First-principles data

| Compound | Symmetry | System | Functional | Remark | Result | lab value |
|---|---|---|---|---|---|---|
| La2Se2HI | Pmm2 | +1% biaxial strain parallel to (100) | HSE06@PBE | - | calculated E_g 1.01 eV | - |
| TiRuO4 | P21/c | at 5 GPa | MACE-MPA-0 (machine-learned potential) | - | atomic volume 9.8 A^3/atom | - |
| MgSnN2 | P3m1 | -1.6% biaxial strain parallel to (11-20) | WC | - | atomic volume 14.2 A^3/atom | - |
| YGa2 | P6/mmm | - | GGA-PBEsol | - | a-axis lattice constant 4.161 Å; unit-cell edge length c 4.045 Å; mass density 6.252 g/cm3; mean distance to the closest neighbouring atom 2.648 Å | a = 4.2, c = 4.1 Å |
| SbNbSe4 | P-6m2 | - | rVV10 | - | elastic stiffness coefficient c33 42.16 GPa; elastic stiffness coefficient c44 0.88 GPa | - |
| ThCr2Si2-type BaNi2As2 | - | - | SCAN | - | atomic volume 19.8 A^3/atom | - |
| ZrTi2N3 | P-3m1 | P3m1 order with 33% unlike pairs | GGA-PBE | doubtful: it includes the strain energy of another functional's geometry | relative energy taking the P-3m1 atomic ordering with 33% unlike-species pairs as zero 0.022 meV per atom | - |
| LiHNb2O6 | R3 | - | GW (G₀W₀@PBE) | - | calculated E_g 4.24 eV | - |